At the hybrid DFT (HSE06) level, NaBrF2 (space group R-3m) (-2.4% biaxial strain parallel to (0001)) shows a calculated minimum vertical band gap of 3.097 eV, a median optical excitation energy of 11.03 eV, a ΔE vs. the undeformed cell of 3.652 meV/atom and a mean in-plane stress (negative in compression) of -1.106 GPa.
At the hybrid DFT (HSE06) level, AuGaS2 (space group I-42d) (lattice fixed to that of AgGaS2) shows a calculated minimum vertical band gap of 1.001 eV and a hole eff. mass (directional harmonic avg.) of 0.384 mₑ.
At the DFT (PBEsol) level, Li2ScGaSe2Te2 (space group P1) shows a calculated minimum vertical band gap of 1.164 eV.
According to DFT (LDA), CO2 (space group Pnma) has a calculated minimum vertical band gap of 6.394 eV.
According to HSE06+D3(BJ), Hf3SSe3Te2 (space group Cm) has a calculated minimum vertical band gap of 0.714 eV.
At the HSE12s level, In2HfBr2I4 (space group C2/m) (+3% biaxial strain parallel to (100)) shows a calculated minimum vertical band gap of 2.973 eV.
According to rVV10, C7H4Br2Se (space group P21/m) has a calculated minimum vertical band gap of 0.866 eV.
At the PBEsol+D3(BJ) level, C17H22B10 (space group P-1) (at 1.5 GPa) shows a calculated minimum vertical band gap of 1.945 eV.
According to mBEEF, In4Ga2Te3Se3 (space group P3m1) (-1.2% biaxial strain in the (0001) plane) has a calculated minimum vertical band gap of 1.031 eV.
According to hybrid DFT (HSE06), ordered Cs0.25Li0.75TaSe3 (space group Im-3) has a calculated minimum vertical band gap of 0.235 eV.
At the HSE06+D3(BJ) level, C18H16N2O4 (space group P-1) shows a calculated minimum vertical band gap of 3.566 eV and a hole eff. mass (directional harmonic avg.) of 3.419 mₑ.
At the MN15 level, Te2SeSO8 (space group Cm) (+1% uniaxial strain along [010], other dimensions held) shows a calculated minimum vertical band gap of 6.135 eV.
Measurements on SnO2 (rutile, P42/mnm) find a band gap of 3.8 eV (powder, UV-vis-NIR diffuse reflectance). At the optB88-vdW level, anatase-type SnO2 (space group I41/amd) shows a calculated minimum vertical band gap of 1.267 eV.
At the hybrid DFT (HSE06) level, ordered Ge0.5Si0.5O2 (space group I41md) (-1.5% biaxial strain parallel to (001)) shows a calculated minimum vertical band gap of 5.504 eV.
At the rSCAN level, Ge2SeTe (space group P21/m) (remark: doubtful: the k-points may have missed a band edge, or a crossing of bands) shows a calculated minimum vertical band gap of 0.383 eV.
According to HSE06@PBE, ordered In0.5Ga0.5S0.5Se0.5 (space group Pmn21) (+2% biaxial strain in (001), no Poisson relaxation) has a calculated minimum vertical band gap of 2.178 eV.
According to hybrid DFT (HSE06), Sn4AtI7 (space group Cm) has a calculated minimum vertical band gap of 2.227 eV and a hole eff. mass (directional harmonic avg.) of 0.779 mₑ.
Experiment gives HfO2 (monoclinic, P21/c) a smallest direct gap of 5.61 eV (powder, 300 K, diffuse reflectance). At the hybrid DFT (HSE06) level, anatase HfO2 shows a calculated minimum vertical band gap of 6.388 eV.
At the DFT (LDA) level, NaTaF6 (space group Fm-3m) (+3% biaxial strain in (111), no Poisson relaxation) shows a calculated minimum vertical band gap of 6.433 eV.
According to hybrid DFT (HSE06), LaAgTiO4 (space group P4/nmm) (pressurized to 3 GPa) has a calculated minimum vertical band gap of 3.441 eV.
At the DFT (PBEsol) level, AsSeF (space group P63mc) shows a calculated minimum vertical band gap of 1.540 eV.
According to B3PW91, CaPbTe2 (space group P4/mmm) has a calculated minimum vertical band gap of 1.881 eV.
According to LAK, ZrSiSe4 (space group I41/a) has a calculated minimum vertical band gap of 0.870 eV.
At the hybrid DFT (HSE06) level, Tl3AgH4 (space group Imm2) shows a calculated minimum vertical band gap of 2.049 eV.